Calculated properties

- Be₃CdZn₃S₇ (R3m): HSE06 calculated minimum direct band gap 2.979 eV
- La2AlGaO6 (R-3): GW (G0W0 from PBE) calculated band gap 6.48 eV
- ordered Sn₀.₅Ge₀.₅Se (P4/mmm): LDA atomic volume 23.4 Å³/atom
- Fe₂Ru₉Au (P4/mmm): rMS-RPBEl magnetic moment 0.09 μ_B/atom
- MnIr₂Al₃ (P4/mmm), -2.4% biaxial strain in the (110) plane: r2SCAN magnetic moment 0.43 μ_B/atom
- AgCO₃ (R3̄c), +1% biaxial strain in the (0001) plane: HSE06 calculated band gap 0.00 eV
- NpSbS (P4/nmm): r2SCAN atomic volume 24.8 Å³/atom
- Ni₂Pt (P3̄m1), on the lattice of Ir2Pt: PET-OMat-S (machine-learned potential) C44 34.37 GPa, Hill-averaged Poisson ratio 0.254, polycrystalline P-wave velocity 3.548 km s⁻¹, isotropic aggregate VS 2.037 km s⁻¹, elastic-constant Debye temperature TD 274.0 K
- Pb₅Se₆ (R3̄m): rev-vdW-DF2 N(E) within ~0.4 eV of EF 0.496 states/eV per atom
- InGa₄N₂As₃ (R3m): PET-MAD-S 1.6 (machine-learned potential) atomic volume 18.9 Å³/atom
- SrMoS₄ (I4₁/amd), +4.5% biaxial strain in the (001) plane, other dimensions held: HSE06 mean nearest-neighbour distance 2.325 Å, minimum first-shell coordination distance d_min of Mo 2.177 Å, largest Mo–ligand distance in the first coordination shell 2.177 Å
- SrPb4Te2Se3 (Cm): r2SCAN formation enthalpy -0.91 eV per atom
- Au2CuAlTe4 (Aem2), at 1 GPa: HSE06 calculated band gap 0.00 eV
- Co₅Pd₃ (R3m): PBEsol N(E) within ~0.2 eV of EF 1.064 states/eV per atom, spin polarisation near the Fermi level -67.42 %, maximum spin magnetic moment on a single atom 1.958 Bohr magnetons
- CaTcF₆ (R3̄), -3% biaxial strain in the (0001) plane: PBEsol (remark: doubtful: the cell's symmetry or starting geometry may have kept it from a lower structure) lattice parameter c 15.06 Å, mass per unit volume 2.957 g/cm3, mean nearest-neighbour distance 1.960 Å, minimum first-shell coordination distance d_min of Tc 1.923 Å, largest Tc–ligand distance in the first coordination shell 1.923 Å, (0001) out-of-plane strain 4.546 %
- CaNiSi₂ (Cmcm): HSE06 calculated band gap 0.00 eV
- ordered Pb₂CdTe₀.₅S₀.₅Se₂ (C2), +1.6% biaxial strain in the (100) plane: evGW@r2SCAN calculated band gap 0.97 eV
- ordered Ba₀.₅Sr₀.₅HfO₃ (P4/mmm): HSEsol calculated minimum direct band gap 5.424 eV
- La₂Fe₂CoPtB₄ (C222), +1.5% uniaxial strain along [001]: AM05 calculated band gap 0.00 eV
- L12 TiPd3 (Pm-3m): r2SCAN atomic volume 14.8 Å³/atom [experimental value: volume = 13.94 Å³/atom (diffraction)]
- Ba₃ZnAs₂O (P4/mmm): B1WC calculated minimum direct band gap 1.197 eV
- Zr₃Au₂In (P4/mmm), +2% uniaxial strain along [001]: r2SCAN N(E) within ~0.2 eV of EF 0.856 states/eV per atom, uniaxial stress (tension positive) 1.442 GPa
- K₂LiMnH₆ (P3̄m1): MS-B86bl magnetic moment 0.20 μ_B/atom
- NbMoCo (Cm), at 2.5 GPa: r2SCAN largest Mo–ligand distance in the first coordination shell 3.074 Å, ΔV/V0 -1.125 %